Crystal & Space group & Case & experimental value & Functional & Remark & Cell volume per atom [Å3/atom] \\
\hline
Mo-Co-Pt compound MoCoPt₆ & No. 123 & - & - & MACE-MPA-0 (machine-learned potential) & not the ground state & 15.1 \\
BiI & Pm-3m & - & BiI (C2/m): volume = 39.78 Å³/atom (diffraction) & r²SCAN+D3(BJ) & - & 32.2 \\
Ti-In compound Ti₂In₃ & No. 83 & - & - & DFT (LDA) & - & 18.6 \\
SbCl₃ & No. 40 & - & - & r²SCAN+D3(BJ) & doubtful: it relaxed to a cell whose proportions differ from the given one's by over 8% & 32.9 \\
Mg-Zn compound MgZn₂ & No. 15 & biaxially strained by +1% in the (001) plane & unstrained MgZn2 (P63/mmc): volume = 16.23 Å³/atom (diffraction) & DFT-PBEsol & - & 16.2 \\
C₆H₅ClN₂O₂ & No. 7 & at p = 0.5 GPa & C6H5ClN2O2 (Pc) at ambient pressure: volume = 11.31 Å³/atom (293 K, diffraction) & r²SCAN+D3(BJ) & - & 10.1 \\
manganese cobalt aluminum germanide (Mn₂Co₄AlGe) & No. 123 & - & - & DFT-PBEsol & - & 11.3 \\
Pd2TeSe3 & Pc & - & - & rev-vdW-DF2 & - & 21.2 \\
Nb-Ti-Mo compound Nb₃Ti₂Mo₂ & No. 166 & - & - & PET-OMat-S (machine-learned potential) & - & 17.1 \\
Al8P3Sb5 & P3m1 & - & - & DFT-r2SCAN & - & 25.9 \\
ZrSnS2Se2 & P-3m1 & - & - & r²SCAN+D3(BJ) & - & 24.3 \\
uranium cadmium oxide (UCd₂O₅) & No. 15 & - & - & DFT-r2SCAN & - & 14.6 \\